Computed values

trigonal Be$_{2}$CdS$_{4}$Zn (space group P3m1, #156)
functional: DFT (r2SCAN)
E$_{form}$: -1.0 eV atom⁻¹

Ta2Zr4C3 (space group P3m1)
functional: SevenNet-0 (machine-learned potential)
E$_{form}$: -0.6 eV atom⁻¹

rhombohedral HfMgO$_{6}$Sc$_{2}$ (space group R3, #146)
functional: r2SCAN+rVV10
E$_{form}$: -3.7 eV atom⁻¹

HgInAsSe (space group R3m)
functional: DFT-PBEsol
E$_{form}$: -0.2 eV atom⁻¹

layered perovskite strontium orthotitanate
functional: DFT (r2SCAN)
E$_{form}$: -3.4 eV atom⁻¹
experiment: formation enthalpy -2288 kJ/mol (298 K, Kubaschewski's thermochemical tables)

Cu3Au-type Cu$_{3}$Pd
functional: DFT-PBEsol
E$_{form}$: -0.1 eV atom⁻¹

orthorhombic ZnZr$_{3}$ (space group Pmm2, #25)
functional: r2SCAN+SOC
E$_{form}$: 0.0 eV atom⁻¹

orthorhombic AlAsIn$_{3}$P$_{3}$ (space group Amm2, #38)
functional: hybrid DFT (HSE06)
E$_{form}$: -0.4 eV atom⁻¹

orthorhombic Cu$_{6}$InMg$_{2}$Sc$_{3}$ (space group Immm, #71)
functional: DFT (r2SCAN)
E$_{form}$: -0.3 eV atom⁻¹

tetragonal Ca$_{2}$GaLaN (space group P4/mmm, #123)
functional: PET-MAD-S 1.6 (machine-learned potential)
E$_{form}$: -0.9 eV atom⁻¹

trigonal CNNb$_{2}$W$_{2}$ (space group P3m1, #156)
functional: PET-MAD-S 1.6 (machine-learned potential)
E$_{form}$: -0.4 eV atom⁻¹

tetragonal CuGe$_{2}$NZr (space group P4/mmm, #123)
functional: r2SCAN+SOC
E$_{form}$: 0.1 eV atom⁻¹